First-principles data

| Compound | Symmetry | System | lab value | Functional | Remark | Result |
|---|---|---|---|---|---|---|
| trigonal CaLuHfN₃ | P3₁12 | - | - | r2SCAN | - | volume 13 Å³/atom |
| trigonal TiB₄O₂N₄ | P3 | - | - | r2SCAN | - | net magnetic moment 0.0 μB/atom |
| rhombohedral Rb₃Li₂CuSb₂ | R3̄m | - | - | r²SCAN+rVV10 | - | density 3.99 g/cm³; energy above competing phases 103 meV/atom; cohesive energy 2.37 eV/atom |
| tetragonal Ba₄Zr₃O₈Se₂ | I4/mmm | - | - | r2SCAN | - | shear modulus 63 GPa; Young's modulus 155 GPa |
| rhombohedral Ir₃Se₆Br₂ | R3̄ | - | - | r2SCAN | - | formation energy -0.2 eV/atom |
| cubic Ti₁₀Mo₆N₁₅ | Im3̄m | - | - | r2SCAN | - | bulk modulus 318 GPa |
| 2H-NaTaS₂ | - | Heᵢ defect | - | r2SCAN | - | binding energy of one added He atom -0.98 eV; volume that one added He atom takes up 6.0 Å³; change of the cell's net moment with one He atom added 0.00 μB |
| VNiB | Cmcm | - | - | r2SCAN | - | volume 9 Å³/atom |
| tetragonal Ir₄BeB₂P(102) surface | I4/mcm | - | - | PBEsol | - | surface energy 1.3 J/m2 |
| tetragonal RhPdCu₂Sn₈Sb₄(001) surface | I4/mmm | - | - | r2SCAN | - | surface energy 0.2 J/m2 |
| tetragonal PtCuZn₂ | I4/mmm | - | - | r2SCAN | - | shear modulus 47 GPa; Young's modulus 128 GPa |
| cubic La₂Al₂O | Fd3̄m | - | - | r2SCAN | - | shear modulus 43 GPa; Young's modulus 110 GPa |
| orthorhombic TiSnO₄ | Cmmm | - | - | r2SCAN | - | shear modulus 109 GPa; Young's modulus 280 GPa |
| Ba4Y2O5 | P4/mmm | - | - | r²SCAN+rVV10 | the magnetic order is undecided | largest atomic moment 0.39 μB; magnetisation 0.04 T; size of the spin polarisation at Fermi level 28 % |
| Mo2BC | Cmcm | (010) surface | - | r2SCAN | on (010), C next to Mo, H to C and Mo | barrier to splitting gaseous CH4 in r2SCAN 0.84 eV; barrier to splitting adsorbed CH4 in r2SCAN 0.93 eV; transition-state energy for splitting CH4 in r2SCAN 0.84 eV |
| hexagonal Li₅Mn₃N₃ | P6̄2m | - | - | r2SCAN | - | largest atomic moment 3.13 μB; magnetisation 0.00 T; size of the spin polarisation at Fermi level 0.00 %; lead of parallel spins over the best other order -241 meV per magnetic atom |
| monoclinic LuV₂₁Te₂₂Se₁₇S₃ | Cm | - | - | r2SCAN | the magnetic order is undecided | largest atomic moment 1.72 μB; magnetisation 0.22 T; size of the spin polarisation at Fermi level 25 %; lead of parallel spins over the best other order 3 meV per magnetic atom |
| Zn2SiO4 | I-42d | - | - | a hybrid's calculation of manganese's light (HSE06 ΔSCF on r²SCAN+U's structure, scaled to measurement) | - | energy of Mn²⁺'s emission 2.31 eV |
| tetragonal Pd₂HgAl | P4/mmm | - | - | r2SCAN | - | bulk modulus 137 GPa |
| chalcopyrite InAlAs₂(101) surface | - | - | - | r2SCAN | - | surface energy 0.9 J/m2 |
| hexagonal Na₂Nb₃O₆ | P6₃/mcm | - | - | SCAN | - | formation energy -2.6 eV/atom |
| trigonal Pt₂Al₃ | P3̄m1 | - | Pt2Al3 (phase not stated): density = 9.862 g/cm³ (phase stable below 1794 K, X-ray) | r2SCAN | - | density 9.82 g/cm³; energy above competing phases -59 meV/atom; cohesive energy 5.51 eV/atom; states at Fermi level 0.17 per eV per atom |
| monoclinic TaNbO₅ | C2 | - | - | r2SCAN | - | net magnetic moment 0.0 μB/atom |
| tetragonal AgHfSbSe₄(100) surface | P4₁22 | slab: large | - | the study of adsorption in HSE06+D4 (starting from r²SCAN's structures) | - | adsorption energy of CO by HSE06+D4 -0.54 eV |